{"formula": "AlGa2PAs2(100) surface", "sg": "I-4m2", "case": "7.9 Å film", "xc": "DFT-PBEsol", "surface energy σ [J/m^2]": 0.8}
{"formula": "WCoP", "sg": "Pnma", "xc": "r2SCAN+rVV10", "DOS within ~0.4 eV of EF [states/eV per atom]": 0.588}
{"formula": "NiPtRu2", "sg": "Pmmm", "xc": "DFT-r2SCAN", "lattice constant a [Å]": 2.666, "lattice constant b [Å]": 3.791, "lattice parameter c [Å]": 5.278, "D_calc [g/cm3]": 14.19, "mean nearest-neighbour distance [Å]": 2.528, "minimum interatomic distance [Å]": 2.429}
{"formula": "ScAlO3", "sg": "C2/m", "case": "(100) surface, 10.6 Å film", "xc": "DFT-PBE", "surface energy σ [J/m^2]": 1.6}
{"formula": "VTaO5(010) surface", "sg": "P21/m", "case": "7.5 Å film", "xc": "PBE+U", "remark": "doubtful: it includes the strain energy of another functional's geometry", "surface energy σ [J/m^2]": 0.6}
{"formula": "Si2CGe(100) surface", "sg": "Pmn21", "case": "5.0 Å film", "xc": "DFT-PBE", "DOS within ~0.2 eV of EF [states/eV per atom]": 0.330}
{"formula": "HfZr4Nb2N7", "sg": "C2/m", "xc": "DFT-PBE", "theoretical E_gap [eV]": 0.0}
{"formula": "BiSbSe2Te", "sg": "R3m", "case": "two-dimensional structure, 3 layers", "xc": "r2SCAN+D3(BJ)", "remark": "doubtful", "CBM depth below vacuum [eV]": 4.7}
{"formula": "In3AsP2", "sg": "P4mm", "case": "(110) surface, 8.5 Å film", "xc": "DFT-PBEsol", "density of states at the Fermi level [states/eV per atom]": 0.378}
{"formula": "In3As2Sb(11-20) surface", "sg": "P3m1", "case": "4.4 Å film", "xc": "PET-OMat-S (machine-learned potential)", "surface energy σ [J/m^2]": 0.3}
{"formula": "beta-NaFeO2-type MgSiN2", "experimental value": "band gap 5.6 eV (wurtzite-type superstructure, orthorhombic, powder, X-ray absorption and emission spectroscopy)", "xc": "DFT-HSE06", "theoretical E_gap [eV]": 5.3}
{"formula": "TlNa4Cl4Br", "sg": "C2/m", "xc": "HSE06@PBE", "theoretical E_gap [eV]": 4.3}
{"formula": "WSTe", "sg": "P-3m1", "case": "two-dimensional structure, 3 layers", "xc": "DFT-r2SCAN", "remark": "doubtful", "CBM depth below vacuum [eV]": 4.7}
{"formula": "Ga2AlAs3", "sg": "P21", "case": "neutral Al-on-As antisite (next to 1 Al and 3 Ga), 24-atom cell", "xc": "DFT-r2SCAN", "remark": "doubtful: the moment doesn't fit the electron count, so bands are partly filled on this k-mesh", "net μ_spin per cell [μB]": 1.109, "largest on-site spin moment [μB]": 0.092}
{"formula": "Ru3Sb", "sg": "Pm-3m", "case": "neutral Ru vacancy, 32-atom cell, Sb-rich", "xc": "DFT-PBEsol", "E_form [eV]": 0.9}
{"formula": "ZnTe", "sg": "P63mc", "case": "(10-10) surface, 3.7 Å film", "experimental value": "ZnTe (F-43m): surface energy 0.56 J/m² ((110) face, fracture energy, fracture experiments)", "xc": "MACE-MPA-0 (machine-learned potential)", "surface energy σ [J/m^2]": 0.2}
{"formula": "Sb3N5(001) surface", "sg": "Cmcm", "case": "5.2 Å film", "xc": "SevenNet-l3i5 (machine-learned potential)", "surface energy σ [J/m^2]": 1.5}
{"formula": "ordered Cd0.4Zn0.6S(11-20) surface", "sg": "R3m", "case": "7.8 Å film", "xc": "Stillinger-Weber (force field)", "surface energy σ [J/m^2]": 1.0}
{"formula": "SrB4S7", "sg": "Pmn21", "case": "arsenic dopant on a sulfur site (site 4 of 4), 3.57% As", "xc": "DFT-PBE", "net μ_spin per cell [μB]": 1, "largest on-site spin moment [μB]": 0.285}
{"formula": "HfTiSbP", "sg": "P63mc", "case": "Cl substituting for P, 1 in 8", "xc": "DFT-PBE", "DOS within ~0.4 eV of EF [states/eV per atom]": 0.380}
{"formula": "PbGe7", "sg": "P3m1", "xc": "GFN1-xTB (tight binding)", "DOS within ~0.4 eV of EF [states/eV per atom]": 0.116}
{"formula": "ZnSiO3(001) surface", "sg": "C2/m", "case": "5.5 Å film", "xc": "WC", "valence band maximum below the vacuum level [eV]": 7.1}
{"formula": "KO3Br(11-20) surface", "sg": "R3m", "case": "5.9 Å film", "xc": "DFT-PBEsol", "valence band maximum below the vacuum level [eV]": 6.6}
{"formula": "spinel Co3O4", "experimental value": "a = 8.08 Å (powder X-ray diffraction)", "xc": "DFT-PBEsol", "lattice constant a [Å]": 7.972}